First-principles data

formula & space group & case & theory & remark & result & experimental value \\
\hline
Sr$_2$TiSnO$_6$ (100) & I4/m & 11.3 Å thick film & r²SCAN & - & CBM depth below vacuum 3.30 eV & - \\
InGaSc$_2$Al$_2$N$_6$ & Cm & - & PET-OMat-S (machine-learned potential) & - & cell volume per atom 12.9 A^3/atom & - \\
ZrMoW$_2$Te$_8$ & Pm & - & rVV10 & - & cell volume per atom 27.3 A^3/atom & - \\
AgCuIn$_4$ & I422 & - & GGA-PBEsol & - & D(E) averaged from about 0.4 eV below to about 0.4 eV above E$_F$ 0.373 states/eV per atom & - \\
4H-carborundum (10$\bar{1}$0) & - & H-terminated 8.0 Å slab & LDA & - & CBM depth below vacuum 2.45 eV & - \\
LaNi$_2$SnSi & I4mm & Ga$_{\mathrm{Si}}$, site fraction 1/5 & PET-OMAD-S (machine-learned potential) & - & energy of substitution 0.46 eV & - \\
perovskite sodium magnesium trifluoride (001) & Pnma & 10.7 Å thick film & LDA & - & ionisation energy 8.33 eV & - \\
MoReS2Se2 & Cm & sheet, 2 layers & rev-vdW-DF2 & - & cleavage energy 0.47 J m-2 & - \\
AuAg & P$\bar{6}$m2 & - & GGA-PBE & - & cell volume per atom 17.8 A^3/atom & - \\
CoNiSi$_2$ (110) & Pmm2 & 8.6 Å thick film & GGA-PBEsol & - & total magnetic moment per atom 0.00 μ_B/atom & - \\
ScB$_7$N$_8$ & Cm & Vac$_{\mathrm{N}}^{0}$ (site 5 of 8), 48 atoms per supercell, pure elements as reference & GGA-PBE & doubtful: it includes the strain energy of another functional's geometry & formation enthalpy 5.33 eV & - \\
L10 MnGa & P4/mmm & (110) surface, 11.5 Å film & GGA-PBE & - & work function φ 4.55 eV & - \\
YIr$_2$Si$_2$ & I4/mmm & - & r²SCAN & - & enthalpy of formation -1.18 eV per atom & - \\
Ga$_2$AlP$_3$ & P3m1 & P$_{\mathrm{Ga}}^{0}$ (site 2 of 2), 24 atoms per supercell & rSCAN & - & calculated widest band gap in the vicinity of the Fermi level 0.524 eV; calculated HOMO-LUMO energy gap ΔE$_{HL}$ 0.000 eV & - \\
tetragonal zirconium oxide sulfide (101) & - & 9.3 Å thick film & MACE-MPA-0 (machine-learned potential) & - & surface formation energy 1.15 J m-2 & - \\
MgCd2Zn3O6 & P3m1 & Al substituting for Zn (site 2 of 3), 1 in 9 & MACE-MPA-0 (machine-learned potential) & - & energy of substitution -3.58 eV & - \\
ordered Sn$_{0.125}$Si$_{0.375}$Ge$_{0.5}$ & P3m1 & As$_{\mathrm{Ge}}$ (site 2 of 4), site fraction 1/16 & GGA-PBE & doubtful: it includes the strain energy of another functional's geometry & energy of substitution -0.02 eV & - \\
fluorite-type cobalt disilicide (111) & Fm$\bar{3}$m & 12.4 Å thick film & GGA-PBE & - & work function φ 5.00 eV & CoSi2 (Fm-3m): work function = 4.77 eV (photoemission in ultrahigh vacuum) \\
InGa3Se2S2 & Pm & sheet, 1 layer & SevenNet-0+D3(BJ) (machine-learned potential) & - & cleavage energy 0.28 J m-2 & - \\
GaAlAs2 & P3m1 & neutral As vacancy (site 2 of 6), 36-atom cell & r²SCAN & - & calculated HOMO-LUMO energy gap ΔE$_{HL}$ 0.000 eV & - \\
Ga2AlBi3 & P3m1 & neutral Bi antisite on the Ga site (BiGa) (site 2 of 2), 24-site supercell & GGA-PBEsol & - & D(E) averaged from about 0.4 eV below to about 0.4 eV above E$_F$ 0.187 states/eV per atom & - \\
MnFe$_2$Co & P3m1 & - & GGA-PBE & - & D(E) averaged from about 0.2 eV below to about 0.2 eV above E$_F$ 1.310 states/eV per atom; average v$_F$ 2.855 10⁵ m/s & - \\
ordered HfTe$_{1.5}$S$_{1.5}$ & - & two-dimensional crystal & r²SCAN & - & D(E) averaged from about 0.4 eV below to about 0.4 eV above E$_F$ 0.163 states/eV per atom & - \\
Co$_2$NiSi$_6$ (100) & Immm & 7.5 Å thick film & GGA-PBE & doubtful: it includes the strain energy of another functional's geometry & surface formation energy 1.59 J m-2 & - \\